First-principles data

TlCs4I4Cl (I4), ε_[100] = -0.8%, uniaxial by DFT (LDA) → energy relative to the unstrained cell 0.183 meV/atom, uniaxial stress, positive in tension -0.154 GPa
PbSiO4 (C2221) by DFT (LDA) (remark: doubtful: it relaxed to a cell whose proportions differ from the given one's by over 8%) → formation energy -1.9 eV/atom
2H-silver aluminium oxide, biaxially strained by +0.75% in the (11-20) plane by DFT-r2SCAN → lowest optical phonon at the zone centre (negative if imaginary) 51.87 cm⁻¹, mean electronic relative permittivity 5.327, long-wavelength refractive index (mean over directions) 2.308
BaPtSe6 (P-1) by MS0 → formation energy -0.6 eV/atom
Hf2PbBaO6 (Imm2) by DFT-HSE06 → lattice constant a 5.876 Å, lattice constant b 8.300 Å, lattice constant c 5.935 Å, density 9.150 g/cm³, mean distance to the nearest neighbour 2.161 Å
zinc-blende BP (F-43m), +2% uniaxial strain along [110] by BLYP → energy relative to the unstrained cell 5.208 meV/atom, uniaxial stress, positive in tension 6.764 GPa
CsAsSTe (R3m) by DFT-PBEsol → lowest optical phonon at the zone centre (negative if imaginary) 34.19 cm⁻¹, mean electronic relative permittivity 12.61, long-wavelength refractive index (mean over directions) 3.551
Ir7Os (Fm-3m) by r2SCAN+rVV10 → formation energy 0.0 eV/atom
Ir3RuSr8 (Pm-3m), ε_[111] = +1%, uniaxial by HISS → density of states within about 0.4 eV of the Fermi level 0.593 states/eV per atom, energy relative to the unstrained cell 0.144 meV/atom, uniaxial stress, positive in tension 0.161 GPa
wolframite-type ScNbO4 (P2/c) by DFT (LDA) → calculated band gap 3.5 eV; vs measured: band gap = 4.8 eV (monoclinic wolframite-type, powder, UV-vis diffuse reflectance)
β-InSe (P63/mmc) by rVV10 → volume 31 Å³/atom
RhSrO6I (P312) by SevenNet-l3i5 (machine-learned potential) → lowest optical phonon at the zone centre (negative if imaginary) 113.9 cm⁻¹
Li2RbSbBr6 (R-3), biaxially strained by +0.8% in the (0001) plane by mBEEF → volume 35 Å³/atom
Sc3ZrSb2 (P-4m2) by DFT-PBEsol → bulk modulus 86 GPa
BiSrBaF (P4/nmm) by DFT-r2SCAN → lowest optical phonon at the zone centre (negative if imaginary) 30.22 cm⁻¹
Pd2Ta (Immm), biaxially strained by -0.75% in the (100) plane by vdW-DF-cx → volume 15 Å³/atom; vs measured: unstrained Pd2Ta (Immm): volume = 15.36 Å³/atom (diffraction)